Computed values

In experiments on YLaO3 (Pnma), a = 6.086, b = 8.511, c = 5.89 Å (powder, diffraction, on the paper's own axes). orthorhombic YLaO3 (under biaxial strain of +2.4% in the (001) plane) was studied in r2SCAN, where its cell parameter a equals 6.235 Å, its b lattice parameter equals 8.731 Å, its lattice parameter c equals 5.761 Å, its calculated density equals 5.841 g/cm3, its average nearest-neighbor distance ⟨d_NN⟩ equals 2.288 Å and its minimum first-shell distance around Y equals 2.247 Å.
Ag2Cs3Cl2Br3 (I4/mmm) (-1% [110] uniaxial strain) was studied in r2SCAN, where its cell parameter a equals 5.141 Å, its lattice parameter c equals 28.16 Å, its calculated density equals 4.128 g/cm3, its average nearest-neighbor distance ⟨d_NN⟩ equals 3.044 Å, its minimum first-shell distance around Br equals 2.645 Å and its longest Br–neighbour distance in the first coordination sphere equals 4.017 Å.
SnGeSi2O8 (Immm) was studied in r2SCAN, where its cell parameter a equals 5.736 Å, its b lattice parameter equals 6.135 Å, its lattice parameter c equals 6.298 Å, its calculated density equals 5.627 g/cm3 and its average nearest-neighbor distance ⟨d_NN⟩ equals 1.821 Å.
Within HSE06, Cs2MgSnCl6 (Fm-3m) is found to have a cell parameter a of 10.68 Å, a calculated density of 3.386 g/cm3 and an average nearest-neighbor distance ⟨d_NN⟩ of 2.803 Å.